First-principles data

orthorhombic Bi2I4O13 [P2_12_12_1] by HSEsol → lattice constant a 5.686 Å, lattice constant b 12.229 Å, lattice constant c 16.692 Å [measured: a = 5.683, b = 12.394, c = 16.849 Å (163 K, diffraction, on the paper's own axes)]
α-cobalt(II) iodide [P-3m1] by PBE+D3 → lattice constant a 3.854 Å, lattice constant c 6.148 Å [measured: a = 3.96 Å]
mixed-valence perovskite AuCl3Cs by LDA → lattice constant a 7.147 Å, lattice constant c 10.501 Å [measured: a = 7.49, c = 10.87 Å (tetragonal perovskite superlattice)]
tetragonal barium titanate [P4mm] by vdW-DF-cx → lattice constant a 3.966 Å, lattice constant c 4.043 Å [measured: a = 3.99 Å]
orthorhombic cesium sulfate by PBE → lattice constant a 8.495 Å, lattice constant b 6.344 Å, lattice constant c 11.171 Å [measured: a = 6.26 Å (oP28, on the paper's own axes)]
orthorhombic Ag2GeS3 [Cmc2_1] by PBEsol → lattice constant a 11.683 Å, lattice constant b 6.894 Å, lattice constant c 6.431 Å [measured: a = 11.79, b = 7.075, c = 6.342 Å (powder XRD refinement, on the paper's own axes)]
monoclinic AsK3Nb2Se11 [Cc] by PBE+D3 → lattice constant a 14.822 Å, lattice constant b 12.737 Å, lattice constant c 9.801 Å, cell angle β 100.17 degrees
monoclinic gallium tribromide [P2_1/c] by revPBE+D3 → lattice constant a 8.857 Å, lattice constant b 5.505 Å, lattice constant c 10.948 Å, cell angle β 107.72 degrees
cubic uranium trialuminide [Pm-3m] by PBE0 → lattice constant a 4.288 Å [measured: a = 4.287 Å (cubic)]
rock-salt AgBr [Fm-3m] by HSEsol → lattice constant a 5.711 Å [measured: a = 5.774 Å (fcc)]
Ba2GdInSe5 [Cmc21] by HSE06+D3 → lattice constant a 4.235 Å, lattice constant b 18.475 Å, lattice constant c 13.126 Å [measured: a = 4.269, b = 18.79, c = 13.269 Å (153 K, diffraction, on the paper's own axes)]
tetragonal RhSn2 [I4/mcm] by r2SCANh → lattice constant a 6.443 Å, lattice constant c 5.615 Å [measured: a = 6.41, c = 5.65 Å (CuAl2 type (C16))]
tetragonal Cu3SbSe4 [I-42m] by RPBE → lattice constant a 5.803 Å, lattice constant c 11.554 Å [measured: a = 5.654, c = 11.256 Å (tetragonal)]
YNiSi3 [Cmmm] by revPBE → lattice constant a 3.958 Å, lattice constant b 21.137 Å, lattice constant c 3.984 Å [measured: a = 3.93, b = 21.021, c = 3.96 Å (single crystal, single-crystal X-ray diffraction, on the paper's own axes)]
alpha-BeH2 [Ibam] by r2SCAN+D4 → lattice constant a 4.059 Å, lattice constant b 8.899 Å, lattice constant c 7.600 Å [measured: a = 4.16, b = 9.082, c = 7.707 Å (diffraction, on the paper's own axes)]
orthorhombic OsB2 [Pmmn] by revPBE → lattice constant a 2.896 Å, lattice constant b 4.711 Å, lattice constant c 4.102 Å [measured: a = 2.873 Å (powder XRD, on the paper's own axes)]
wurtzite magnesium telluride [P6_3mc] by r2SCAN0 → lattice constant a 4.568 Å, lattice constant c 7.410 Å [measured: a = 4.52, c = 7.33 Å (wurtzite)]
filled skutterudite CeFe4P12 by RPBE → lattice constant a 7.833 Å [measured: a = 7.792 Å (filled skutterudite, X-ray diffraction)]
bcc sodium by optB86b-vdW → lattice constant a 4.182 Å [measured: a = 4.3 Å (298 K)]
cubic lutetium oxide by RPBE → lattice constant a 10.540 Å [measured: a = 10.38 Å (cubic bixbyite, 300 K, powder XRD)]
orthorhombic Bi2Ca [Cmcm] by r2SCAN0 → lattice constant a 4.751 Å, lattice constant b 17.323 Å, lattice constant c 4.507 Å [measured: a = 4.696, b = 17.081, c = 4.611 Å (orthorhombic ZrSi2 type, 300 K, powder XRD, on the paper's own axes)]
rhombohedral arsenic triiodide [R-3] by rev-vdW-DF2 (remark: it relaxed far from the starting structure) → lattice constant a 7.127 Å, lattice constant c 20.143 Å [measured: a = 7.208 Å (BiI3 type)]
paraelectric cesium dihydrogen phosphate by rev-vdW-DF2 → lattice constant a 4.927 Å, lattice constant b 6.263 Å, lattice constant c 7.863 Å, cell angle β 108.55 degrees [measured: a = 7.899, b = 6.325, c = 4.89 Å (200 K, experimental value quoted from Frazer et al., on the paper's own axes)]
perovskite holmium cobaltite by rVV10 → lattice constant a 5.535 Å, lattice constant b 7.418 Å, lattice constant c 5.160 Å [measured: a = 5.416, b = 7.375, c = 5.144 Å (diffraction, on the paper's own axes)]
orthorhombic H3O6RbSe2 [P2_12_12_1] by PBEsol → lattice constant a 5.915 Å, lattice constant b 6.256 Å, lattice constant c 17.748 Å [measured: a = 5.919, b = 6.252, c = 17.951 Å (diffraction, on the paper's own axes)]
α-tin by HSE06 → lattice constant a 6.556 Å [measured: a = 6.489 Å (α (gray tin, diamond cubic), 298 K)]
hexagonal GePd2 [P-62m] by HSE06 → lattice constant a 6.688 Å, lattice constant c 3.464 Å [measured: a = 6.712, c = 3.408 Å (Fe2P type)]
BaZnF4 [Cmc21] by revPBE+D3 → lattice constant a 4.245 Å, lattice constant b 14.883 Å, lattice constant c 5.936 Å [measured: a = 4.191, b = 14.513, c = 5.836 Å (10 K, diffraction, on the paper's own axes)]
monoclinic Mo4O15Y2 [P2_1/c] by MS2 → lattice constant a 6.815 Å, lattice constant b 9.600 Å, lattice constant c 10.617 Å, cell angle β 105.15 degrees [measured: a = 6.811, b = 9.583, c = 10.512 Å (monoclinic, single crystal, 293 K, single-crystal X-ray diffraction, on the paper's own axes)]
cubic silicon tetraiodide [Pa-3] by PBE+D3 → lattice constant a 11.789 Å [measured: a = 12.01 Å (cubic)]
bytízite (Cu3SbSe3) by r2SCAN+D3 → lattice constant a 7.961 Å, lattice constant b 10.552 Å, lattice constant c 6.731 Å [measured: a = 7.981, b = 10.604, c = 6.834 Å (powder, X-ray diffraction, on the paper's own axes)]
pyrite-type manganese ditelluride by r2SCAN → lattice constant a 6.954 Å [measured: a = 6.95 Å (C2 (pyrite type), diffraction)]